Calculated properties

| Compound | Space group | Case | Theory | Remark | Result | lab value |
|---|---|---|---|---|---|---|
| Cs2NaCoF6 | R-3m | - | PBE0 | - | largest local spin magnetic moment μ_spin 3.309 Bohr magnetons | - |
| As2NiO4 | P4_2/mbc | - | PBE+U | - | largest local spin magnetic moment μ_spin 1.790 Bohr magnetons | - |
| Se4Te4V3W | P3m1 | - | HSE06 hybrid DFT | - | largest local spin magnetic moment μ_spin 1.451 Bohr magnetons | - |
| MnFe2Al intermetallic | I4/mmm | (100) in-plane biaxial strain of +2%, no out-of-plane cell relaxation | DFT (PBEsol) | - | largest local spin magnetic moment μ_spin 2.253 Bohr magnetons; E(ε) − E(0) 14.28 meV per atom; mean in-plane stress (negative in compression) 10.04 GPa | - |
| Lu3Gd2Tl3 | P63/mcm | - | PBE+U | - | largest local spin magnetic moment μ_spin 7.020 Bohr magnetons | - |
| KNaNiF4 | Fmm2 | -0.5% biaxial strain in the (001) plane | DFT (PBE) | - | largest local spin magnetic moment μ_spin 1.581 Bohr magnetons; E(ε) − E(0) 0.420 meV per atom; mean in-plane stress (negative in compression) -0.556 GPa | - |
| rubidium iron telluride RbFeTe2 | C2/c | under biaxial strain of +0.75% in the (100) plane | DFT (PBE) | - | largest local spin magnetic moment μ_spin 2.945 Bohr magnetons; E(ε) − E(0) 0.253 meV per atom; mean in-plane stress (negative in compression) 0.166 GPa | - |
| As2FeO6 | Pmna | - | PBE+U | - | largest local spin magnetic moment μ_spin 3.750 Bohr magnetons | - |
| CrHO2 | Cmcm | - | DFT-LDA | - | largest local spin magnetic moment μ_spin 2.798 Bohr magnetons | - |
| titanium magnesium zinc sulfide Ti4MgZnS8 | F-43m | - | DFT (PBEsol) | doubtful | largest local spin magnetic moment μ_spin 0.013 Bohr magnetons; spin polarisation in the vicinity of the Fermi level 11.41 % | - |
| MnPS3 | C2/m | - | r2SCAN meta-GGA | - | largest local spin magnetic moment μ_spin 4.355 Bohr magnetons | ordered moment = 4.43 μB (for Mn, by neutron diffraction) |
| BrCrS | Pmmn | at a pressure of 6 GPa | DFT-LDA | - | largest local spin magnetic moment μ_spin 2.628 Bohr magnetons | BrCrS (Pmmn): ordered moment = 3.09 μB (for Cr, at 1.8 K, by neutron diffraction, on a powder) |
| titanium cobalt copper antimonide TiCoCuSb | I4_1/amd | - | DFT (PBE) | - | largest local spin magnetic moment μ_spin 1.230 Bohr magnetons | - |
| Nb3VO8 | Cmmm | -2% uniaxial strain along [010] | r2SCAN meta-GGA | not the ground state; doubtful: the result may have an error that comes from the set-up or the analysis | largest local spin magnetic moment μ_spin 1.732 Bohr magnetons | - |
| Cr3AsF12 | Im-3m | - | PBE+U | - | largest local spin magnetic moment μ_spin 2.910 Bohr magnetons | - |
| sodium thallium manganese fluoride Na2Tl3MnF9 | Pmc2_1 | - | PBE+U | - | largest local spin magnetic moment μ_spin 2.980 Bohr magnetons | - |